Simulation summary

Within HSE06 hybrid DFT, HInO2 (space group Cmc21) is found to have a calculated minimum vertical gap between the valence and conduction bands of 3.68 eV. Experimentally, HInO2 (Pmn21) has an optical gap of 3.7 eV (at an unstated temperature, by diffuse reflectance, on a powder). Within r2SCAN meta-GGA, BiInPbSe3 (space group P3m1) is found to have a formation energy of -0.50 eV/atom. Within r2SCAN meta-GGA, N3NbTh (space group R3m) is found to have a V/N of 13.8 Å³/atom. Within r2SCAN meta-GGA, AuF4K (space group I4/mcm) is found to have a V/N of 17.0 Å³/atom. Experimentally, it has a volume of 17.01 Å³/atom (diffraction). CaO6Sb2 (space group P63/mcm) was studied in r2SCAN, averaged at 300 K, where its average effective mass of holes equals 2.34 m_0. Within r2SCAN, averaged at 300 K, BaO3Te (space group P21/m) is found to have an average effective mass of holes of 1.65 m_0. Within isotropic Eliashberg theory in PBEsol, La2LiPb (space group Fm-3m) is found to have an isotropic Eliashberg Tc of 0.2 K. NiPdSc2 (space group Fm-3m) was studied in r2SCAN, from the optical spectrum, where its free-carrier plasma frequency ωp equals 6.53 eV. Within r2SCAN+rVV10, Cu4SnTi (space group F-43m) is found to have a max. atomic moment of 1.32 Bohr magnetons, a magnetization of 0.26 T, a spin polarization ratio at the Fermi energy (absolute value) of 86 % and a ferromagnetic stabilization energy relative to the lowest competing magnetic order of 50 meV per magnetic atom. Within r2SCAN+rVV10, BiBr5Ca4 (space group Cmmm) is found to have a density ρ of 3.88 g/cm³ and a cohesive energy per atom of 3.84 eV/atom. CsZnCl3 (space group Amm2) (gap: HSE06) was studied in the Bethe-Salpeter equation (on r2SCAN's bands), where its Bethe-Salpeter binding energy Eb of the first singlet exciton equals 0.738 eV, its energy of the first bright exciton relative to the lowest singlet exciton equals 0.000 meV, its total oscillator strength of the first bright excitonic transition equals 0.74 per nm³, its lowest bright exciton oscillator strength for optimally polarised light equals 2.2 per nm³ and its singlet–triplet energy gap ΔEST equals 265.0 meV. Within PBEsol, harmonic, BaAg4Te3 (space group P4/mmm) (element: Ba) is found to have a minimum PBEsol ω_opt at Γ (< 0 if imaginary) of 23 1/cm, a highest Γ-point phonon frequency without LO-TO splitting (PBEsol) of 139 1/cm, a minimum phonon wavenumber over wave vectors that double the unit cell (DFT-PBEsol, negative when imaginary) of -11 1/cm, a most negative phonon frequency (PBEsol, 0 if no imaginary modes) of -11 1/cm and a PBEsol highest phonon frequency ω_max of 143 1/cm. AsCdHSr (space group P3m1) was studied in HSE06 hybrid DFT, where its V/N equals 21.6 Å³/atom. Within r2SCAN with independent particles and r2SCAN's gap, where absorption reaches 1 per μm, Ag2GeS4Sr (space group I-42m) (remark: by direct transitions alone, 1.55 eV above the indirect gap) is found to have a photon energy at α = 1 × 10⁴ cm⁻¹ of 2.27 eV. Within r2SCAN+rVV10, NaIO2F2 (space group Cmcm) is found to have a V/N of 15.1 Å³/atom. In experiments on it, the volume is 15.43 Å³/atom (293 K, diffraction). Ti2MoPt (space group Fm-3m) was studied in r2SCAN meta-GGA, where its lowest principal value of ρe-ph at 300 K from the r2SCAN functional equals 13.20 μΩ cm, its maximum-to-minimum directional resistivity ratio from the r²SCAN functional equals 1, its phonon-limited resistivity at 77 K from the Ziman formula (r2SCAN) equals 1.51 μΩ cm, its phonon-limited temperature coefficient of resistivity α (r2SCAN, 300 K) equals 0.38 % per K, its Drude mean free time of electrons at 300 K from the r2SCAN functional equals 33.3 fs and its unscreened plasma frequency ωp from the r²SCAN functional equals 3.33 eV.